Compound; Space group; Method; Average volume per atom [Å³/atom]; measured
orthorhombic perovskite SrZrO3; Pnma; rev-vdW-DF2; 14.1; volume 13.79 Å³/atom (diffraction)
ZnMn2Te4; Fd-3m; PBE; 27.1; -